- LuAu2AgGa2 [P-3m1]: PBEsol near-Fermi-level density of states (DOS, window half-width ≈ 0.2 eV) 0.394 states/eV per atom, polycrystalline shear modulus in the Voigt-Reuss-Hill approximation 34.31 GPa, Hill-averaged Young's modulus 93.23 GPa, elastic modulus C$_{11}$ 190.9 GPa, elastic modulus C$_{12}$ 106.0 GPa, elastic modulus C$_{13}$ 80.91 GPa
- C$_{2}$HgN$_{2}$S$_{2}$ [C2/m], 2 GPa: optPBE-vdW volume 18.6 Å³ per atom; vs lab value: C2HgN2S2 (C2/m) at ambient pressure: volume = 20.12 Å³/atom (diffraction)
- La3O4At [P4/mmm]: r²SCAN ε(0) 17.5
- LuCuO$_{2}$ [P6$_{3}$/mmc], -1% (10$\bar{1}$0) biaxial strain: HSE06+BSE (remark: doubtful) lowest direct exciton binding energy 0.837 eV, n at 589 nm including e–h interaction 2.380
- BaB$_{2}$SiS$_{6}$ [P1]: GLLB-SC calculated lowest direct band-gap energy E$_{dir}$ 4.934 eV
- Sc$_{3}$Zn$_{2}$Ga [P$\bar{3}$m1], +1.6% (0001) biaxial strain: PET-OMat-S (machine-learned potential) elastic strain energy 5.500 meV/atom, average in-plane stress (tensile positive) 2.828 GPa
- bromellite (BeO), 4 GPa: HSE06 calculated bandgap energy 9.72 eV; vs lab value: BeO (P63mc) at ambient pressure: band gap = 10.4 eV
- Ca$_{3}$ZnAg$_{2}$ [P4/mmm]: HSE06 calculated bandgap energy 0.00 eV